RhPt2Zn3 [No. 123] | HISS | density of electronic states g(E) within roughly 0.2 eV on either side of the Fermi level 0.138 states/eV per atom
Ti3WRu4 [No. 47] | r2SCAN meta-GGA | formation enthalpy -0.55 eV per atom
SrAu5 [No. 216] | PET-OMAD-S (machine-learned potential) | lowest optical-branch frequency at the BZ center (negative for an imaginary mode) 38.23 cm^-1
tetragonal LaVO4 [No. 141] | r2SCAN-L | cell volume per atom 15.2 Å3/atom; vs experiment: LaVO4 (P21/c): volume = 13.90 Å³/atom (293 K, diffraction)
ordered Cd0.2Zn0.8S [No. 160] | DFT (PBEsol) | electron band mass 0.16 m_0
Ca6SeTe3S2 [C2] | HSE06 hybrid DFT | formation enthalpy -2.02 eV per atom
CaPbF6 [No. 225], under an applied pressure of 4 GPa | HSE06 hybrid DFT | theoretical lowest direct bandgap 6.350 eV
ZrRuIr6 [No. 123] | SCAN | cell volume per atom 14.3 Å3/atom